| Crystal | Space group | Case | Method | Remark | Result | expt. |
|---|---|---|---|---|---|---|
| CoCu2In | P4/mmm | - | DFT-r2SCAN | doubtful: the run may have ended in a false, metastable or unconverged electronic or spin state | volume 13.2 Å³ per atom | - |
| KTaO3 | Pm-3m | +2.4% uniaxial strain along [001], other dimensions held | DFT-r2SCAN | - | calculated band gap 2.53 eV | KTaO3 (Pm-3m): band gap 3.5 eV (n-type) |
| ZnMgRbBO3Br2 | R3 | - | SevenNet-l3i5 (machine-learned potential) | without LO-TO splitting | highest-frequency Γ mode without LO–TO splitting 1204 cm^-1 | - |
| TiAuIn intermetallic | F-43m | - | DFT-r2SCAN | - | ρ 9.601 g/cm3; mean nearest-neighbour distance 2.724 Å; lattice constant a 6.290 Å; mean distance between the titanium site and the 4 closest atoms 2.724 Å | - |
| AuYSrSTe2 | Cmcm | at the lattice parameters of SrLaAuSTe2 | DFT-r2SCAN | without LO-TO splitting | highest-frequency Γ mode without LO–TO splitting 197 cm^-1 | - |
| MgRbAsBrCl5 | P1 | - | PET-OMat-S (machine-learned potential) | - | transverse acoustic velocity vT in polycrystalline form 1.600 km s⁻¹; θD from elastic constants 168.2 K | - |
| K3Rb3TeS2Se3 | R3 | - | PET-OMat-S (machine-learned potential) | - | volume 38.4 Å³ per atom | - |
| ZrSn7O16 (zirconium tin oxide) | P1 | - | MACE-MPA-0 (machine-learned potential) | - | energy relative to the composition-weighted average of ZrO2 and SnO2 in their Pbca forms 13.30 meV per atom | - |
| Al2Se3 (aluminum selenide) | Cc | (001) biaxial strain, ε = -2% | r2SCAN+rVV10 | - | calculated direct band gap 2.575 eV | unstrained Al2Se3 (Cc): band gap 3.1 eV |
| CaPdGa2Pb intermetallic | I4mm | - | optB88-vdW | - | ΔEf -0.45 eV per atom | - |
| La3Fe6Si2Ge | C2/m | - | DFT-HSE06 | doubtful | volume 20.2 Å³ per atom | - |
| Ga2ZnSiP4 | I-42m | - | DFT-HSE06 | - | lowest zone-centre optic mode frequency (negative when imaginary) 107.7 cm^-1 | - |
| Zn2HgCdMg2Te6 | P2 | (001) biaxial strain, ε = +2.4% | DFT-HSE06 | - | lattice constant a 4.658 Å; lattice constant b 10.43 Å; unit cell dimension c 7.370 Å; ρ 5.833 g/cm3; mean nearest-neighbour distance 2.783 Å; minimum distance from Mg to its nearest neighbors 2.827 Å | - |
| ordered BaMg0.5Cd0.5ZnAu2 | C222 | - | DFT-PBEsol | - | ΔEf -0.50 eV per atom | - |
| HInS2 | R3m | - | rMGGAC | doubtful: the run may have ended in a false, metastable or unconverged electronic or spin state | CBM effective mass 0.30 m_0 | - |
| PbCd3S4 (lead cadmium sulfide) | Cm | +3% equibiaxial strain in (100), other strain components zero | DFT-HSE06 | - | calculated band gap 1.77 eV | - |
| Ti2Hf2CN3 | Pmm2 | - | rVV10 | doubtful: it includes the strain energy of another functional's geometry | ΔEf -1.56 eV per atom | - |
| In2B5P3As4 | R3m | - | vdW-DF3-opt2 | - | calculated band gap 0.00 eV | - |
| Mo2Co3Ag intermetallic | P-6m2 | at the lattice parameters of Mo2Co3Ni | AM05 | - | near-Fermi-level density of states (DOS, window half-width ≈ 0.2 eV) 0.943 states/eV per atom | - |
| LaIr3Rh2 intermetallic | P6/mmm | - | DFT-PBEsol | - | near-Fermi-level density of states (DOS, window half-width ≈ 0.2 eV) 1.210 states/eV per atom; isotropic shear modulus μ (Hill approximation) 96.87 GPa; polycrystalline Young's modulus (Hill) 254.8 GPa; C11 336.5 GPa; C12 172.5 GPa; C13 153.8 GPa | - |
| Ge3Si | R3m | - | HSE12 | - | calculated direct band gap 1.396 eV | - |
| SrTa2O6 (strontium tantalum oxide) | C2/m | - | GW (G0W0 from r2SCAN) | - | calculated band gap 6.36 eV | SrTa2O6 (orthorhombic, Pnma): band gap 4.4 eV |
| BaAu2Sn intermetallic | R-3m | - | MS-PBEl | - | near-Fermi-level density of states (DOS, window half-width ≈ 0.2 eV) 0.425 states/eV per atom; average Fermi velocity 7.324 10⁵ m/s | - |
| ordered PbCdS1.5Te0.5 | Pm | - | DFT-HSE06 | - | calculated band gap 1.73 eV | - |
| BeZnTe2 (beryllium zinc telluride) | R3m | +4.5% equibiaxial strain in (0001), other strain components zero | DFT-PBEsol | without LO-TO splitting | highest-frequency Γ mode without LO–TO splitting 442 cm^-1 | - |
| BaGe2Sn3 | P6/mmm | - | SevenNet-0 (machine-learned potential) | - | incompressibility 40 GPa | - |
| BeK2GeTe4 | I-4 | (001) biaxial strain, ε = +2% | DFT-r2SCAN | - | strain energy 3.809 meV per atom; average in-plane normal stress (+ tensile, − compressive) 0.888 GPa | - |
| BaAl2SnO6 (barium aluminum tin oxide) | P-3m1 | - | optB88-vdW | - | hole eff. mass (directional harmonic avg.) 2.634 m_0 | - |
| chalcopyrite GaAlAs2 | I-42d | - | DFT-r2SCAN | - | volume 22.8 Å³ per atom | - |
| CuMgPtSb (copper magnesium platinum antimonide) | F-43m | - | DFT-PBEsol | - | lowest zone-centre optic mode frequency (negative when imaginary) 60.77 cm^-1 | - |
| ilmenite-type ZnSiO3 | R-3 | - | rev-vdW-DF2 | - | calculated band gap 3.80 eV | - |
| Ba2OsBiO6 (barium osmium bismuth oxide) | R-3 | ε_[1-100] = +1.5%, uniaxial | DFT-HSE06 | not the ground state | maximum atom-resolved spin moment 1.694 μB; strain energy 0.968 meV per atom; uniaxial normal stress (compression negative) 1.765 GPa | - |